Computed values

crystal & space group & case & theory & remark & E_form [eV per atom] & expt. \\
\hline
CsKCdPbO4 & P2/m & - & r2SCAN & - & -1.30 & - \\
K2PtCl6-type potassium hexachlorotitanate & - & - & r2SCAN+rVV10 & - & -2.15 & formation enthalpy -1761 kJ/mol (powder, 298.15 K, National Bureau of Standards evaluation of thermochemical measurements) \\
BaTaSe3 & P63/mmc & - & r2SCAN & - & -1.52 & - \\
Pd4P & I4_1/a & - & PBEsol & - & -0.43 & - \\
orthorhombic thallium(I) bromide & - & free-standing 2D crystal, 1-layer-thick film & TM & doubtful: it includes the strain energy of another functional's geometry & -0.85 & - \\
Nb6Mo5Ge & Immm & - & PBEsol & - & -0.15 & - \\
GeHfO3 & R3m & - & r2SCAN & - & -2.65 & - \\
YPt2B2C & I4/mmm & - & r2SCAN+SOC & - & -0.71 & - \\